CuNCO [P21/m]; MGGAC; mean electron effective mass 1.27 electron masses
orthorhombic MoP2 (molybdenum diphosphide) [Cmc21], -1% biaxial strain in the (100) plane; r2SCAN; lowest optical phonon at the zone centre (negative if imaginary) 220.7 cm⁻¹
Ga3AlInBi3Sb2 [P1]; HSE06; energy of mixing from Ga3Al2Bi3Sb2 and Ga3In2Bi3Sb2 in the C2 structure 0.999 meV/atom
trigonal SrBeSbH [P3m1], +1.5% uniaxial strain along [0001]; SOGGA11; energy relative to the unstrained cell 0.852 meV/atom; uniaxial stress, positive in tension 0.966 GPa
tetragonal TaIr [P4/mmm]; rev-vdW-DF2; calculated band gap 0.00 eV
orthorhombic CaB2O4 (calcium metaborate) [Cccm]; SCAN+rVV10; formation energy -2.93 eV per atom [experiment: CaB2O4 (orthorhombic, Pbcn): formation enthalpy = -2031 kJ/mol]
cubic CdCuSi [F-43m]; PBEsol; formation energy 0.23 eV per atom
tetragonal CaMgS2 [P4/mmm], +1.2% biaxial strain in the (001) plane; HSE06; strain normal to the (001) plane -0.526 %
triclinic Zr3Cu2AuGa3Sn3 [P-1]; LDA (VWN) (remark: doubtful: it includes the strain energy of another functional's geometry); energy of mixing from ZrAuGaSn and ZrCuGaSn in the Pmmm structure 5.946 meV/atom
tetragonal HfMoN [P4/nmm]; PBEsol; bulk modulus 273 GPa
tetragonal TaTiRu6 [P4/mmm]; PET-OMAD-S (machine-learned potential); lowest optical phonon at the zone centre (negative if imaginary) 112.6 cm⁻¹
trigonal LiInTe2 (lithium indium ditelluride) [P-3m1]; MGGAC; calculated band gap 1.05 eV [experiment: LiInTe2 (chalcopyrite, I-42d): band gap = 1.46 eV]
tetragonal TiNbWAl [I-4m2]; mBEEF; volume 16.1 Å³ per atom
trigonal Zr3HfAl8 [P3m1]; PBEsol; formation energy -0.53 eV per atom
orthorhombic HgCdSSe [Pmm2]; PBEsol; bulk modulus 56 GPa
TiIrGe [P-6m2], +1.5% uniaxial strain along [0001], other dimensions held; r2SCAN; calculated band gap 0.00 eV [experiment: unstrained TiIrGe (Pnma): band gap = 0 eV (a metal, no gap)]
orthorhombic LaAuInGa2 [Imm2]; r2SCAN; lattice constant a 4.389 Å; lattice constant b 4.501 Å; lattice constant c 11.21 Å; density 8.849 g/cm³; mean distance to the nearest neighbour 2.723 Å
orthorhombic ZnCd3Te4 [Pmm2]; r2SCAN; lowest optical phonon at the zone centre (negative if imaginary) 33.47 cm⁻¹; mean lattice thermal conductivity at 300 K 4.641 W/(m K); mean lattice thermal conductivity at 300 K with a single isotope of each element 4.710 W/(m K)
cubic ScZrCo4 [F-43m]; PBEsol+DMFT; largest lasting moment of a d shell in the paramagnet 0.246 μB; largest instantaneous moment of a d shell 1.466 μB; mass enhancement of the quasiparticles 1.442
In [I4/mmm]; PET-OMat-S (machine-learned potential); volume 27.5 Å³ per atom [experiment: volume = 25.49 Å³/atom (diffraction)]
orthorhombic MnCo2Sn3 [Cmmm]; r2SCAN; volume 17.7 Å³ per atom
rhombohedral In4Al3N7 [R3m]; PBEsol; bulk modulus 157 GPa
MoGeO2 [R-3m], -3% uniaxial strain along [11-20]; r2SCAN; volume 11.6 Å³ per atom
trigonal V6Sn2O [P-3m1]; r2SCAN+rVV10; calculated band gap 0.00 eV
stannite-type copper cadmium tin sulphide, +2.4% uniaxial strain along [001], other dimensions held; PBE0; calculated smallest direct gap 1.844 eV; energy relative to the unstrained cell 3.186 meV/atom; uniaxial stress, positive in tension 1.960 GPa [experiment: unstrained Cu2CdSnS4 (I-42m): band gap = 1.37 eV]
hexagonal ZrAl2 (zirconium dialuminide) [P6/mmm], -4.5% uniaxial strain along [1-100], other dimensions held; PBEsol; density of states within about 0.2 eV of the Fermi level 0.362 states/eV per atom; mean Fermi velocity 6.567 10⁵ m/s; energy relative to the unstrained cell 27.22 meV/atom; uniaxial stress, positive in tension -11.93 GPa
orthorhombic Ba3SnO [Imma]; HISS+SOC (remark: doubtful: the k-points may have missed a band edge, or a crossing of bands); calculated band gap 0.44 eV
orthorhombic Hf2N2Se [Immm]; HSE06; calculated band gap 2.94 eV
tetragonal Nb3VSe2 [P4mm]; r2SCAN+rVV10; density of states within about 0.4 eV of the Fermi level 0.569 states/eV per atom
tetragonal CaTi2Ir2 [I4/mmm]; SevenNet-l3i5 (machine-learned potential) (remark: without LO-TO splitting); highest zone-center phonon frequency 256 cm⁻¹
Zr4MoAl3 [I4/mmm]; PBEsol (remark: doubtful: it relaxed to a cell whose proportions differ from the given one's by over 8%); lowest optical phonon at the zone centre (negative if imaginary) 127.6 cm⁻¹; resistivity from phonons at 300 K (in the basal plane) 38.38 μΩ cm; resistivity from phonons at 300 K (along c) 116.0 μΩ cm; electron-phonon coupling constant λ 0.528; electrons' mean free path at 300 K 3.742 nm
monoclinic Ag2HSeI [P21/m]; HISS; calculated smallest direct gap 2.002 eV